| formula | symmetry | case | observed | theory | remark | result |
|---|---|---|---|---|---|---|
| Be3Cd4S6Se | No. 160 | - | - | HSE06 | - | calculated smallest direct gap 1.840 eV |
| Mg2MnSe3 | Imm2 | at 4 GPa | - | BEEF-vdW | - | CBM effective mass 1.65 m_0 |
| InAuPd4 | No. 12 | - | - | PBEsol | - | average volume per atom 15.7 Å3/atom |
| PbSi7C2 | No. 8 | - | - | r2SCAN | - | ⟨dNN⟩ (Pb site, 4-fold coordination) 2.424 angstrom |
| In3Rh | No. 136 | - | - | PBEsol | - | density of states N(E) averaged over approximately EF ± 0.4 eV 0.312 states/eV per atom |
| C12H16ZnN2S8 | C2/m | - | - | r2SCAN+D3(BJ) | - | CBM effective mass 1.71 m_0 |
| Sn4CuAuPd4 | No. 6 | +3.6% uniaxial strain along [010] | - | r2SCAN | - | density of states N(E) averaged over approximately EF ± 0.2 eV 0.330 states/eV per atom; σ (uniaxial, tension positive) 3.501 GPa |
| Pt2Ni3Co5 | No. 38 | +6.75% shear strain between [010] and [001] | - | PBEsol | - | density of states N(E) averaged over approximately EF ± 0.2 eV 1.031 states/eV per atom; spin polarisation in the vicinity of the Fermi level -67.75 %; highest spin moment of any atom 1.815 Bohr magnetons; strain energy Es 18.00 meV atom⁻¹; shear stress 7.323 GPa |
| NiCoTa2Si2 | No. 166 | - | - | PBEsol+DMFT | - | largest paramagnetic-state d-shell local moment at long times 0.119 Bohr magnetons; max. instantaneous d moment 1.357 Bohr magnetons; effective mass enhancement 1.143 |
| C19H14F6N2 | P-1 | at 0.5 GPa | C19H14F6N2 (P-1) at ambient pressure: volume 10.38 Å³/atom (90 K, diffraction) | rVV10 | - | average volume per atom 9.6 Å3/atom |
| V3CuO8 | No. 12 | -1% biaxial strain in the (010) plane | - | PBEsol | doubtful | strain energy Es 0.624 meV atom⁻¹; half-trace of the in-plane stress tensor (compression negative) -0.781 GPa |
| DyMg3 | No. 225 | - | - | LDA | not the ground state; doubtful: the run may have ended in a false, metastable or unconverged electronic or spin state | density of states N(E) averaged over approximately EF ± 0.2 eV 4.681 states/eV per atom; mean carrier speed at the Fermi energy 0.613 10⁵ m/s; spin polarisation in the vicinity of the Fermi level -92.13 % |